Simulation summary

We ran GGA-PBEsol on Y2Ge (Cmcm) and found that its net moment is 0.00 μB per atom.
When ZrGe2O6 (P-31m) is calculated with r²SCAN+rVV10, the bulk modulus is 240 GPa.
We ran r²SCAN on arsenopyrite-type RuSbTe (P21/c) and found that its shear modulus is 78 GPa and its Young's modulus is 191 GPa.
We ran r²SCAN+rVV10 on Nb3P2 (Pnma) and found that its bulk modulus is 208 GPa.
When Tl2Cu3GaSe4 (C222) is calculated with r²SCAN+rVV10, the energy of formation is -0.38 eV per atom.
When the (10-12) surface plane of CdSe (cadmium selenide) (P6222) is calculated with r²SCAN+rVV10, the surface energy is 0.42 J/m².
We ran r²SCAN on CuMg2GaSe4 (I-42m) and found that its lattice thermal conductivity along a at 300 K by the Boltzmann equation in r2SCAN is 6.01 W/(m K), its lattice thermal conductivity along b at 300 K by the Boltzmann equation in r2SCAN is 6.01 W/(m K), its lattice thermal conductivity along c at 300 K by the Boltzmann equation in r2SCAN is 5.52 W/(m K), its free path beyond which half of the heat is carried at 300 K by the Boltzmann equation in r2SCAN is 98.3 nm, its mean lattice thermal conductivity with one isotope of each element at 300 K by the Boltzmann equation in r2SCAN is 5.95 W/(m K) and its share of the heat-carrying phonons' scattering that is by four-phonon collisions at 300 K by the Boltzmann equation in r2SCAN is 16.0 %.
When a (010)-oriented LaIrIn2 surface (Cmcm) is calculated with r²SCAN, the work function is 3.12 eV.
We ran r²SCAN on Ba3Al3N5 (C2/c) and found that its bulk modulus is 89 GPa.
We ran r²SCAN+rVV10 on AgCuHgSiS4 (I-4) and found that its density is 5.38 g/cm³, its energy above competing phases is 7 meV/atom and its cohesive energy is 3.58 eV/atom.
When the (011) surface of LaBO3 (Pnma) is calculated with r²SCAN, the surface energy is 0.95 J/m².
Measurements on ZnRh2O4 (Fd-3m) find a volume of 11.12 Å³/atom (diffraction). When ZnRh2O4 (zinc rhodium oxide) (Fd-3m) is calculated with HSE, the volume is 11.0 Å³ per atom.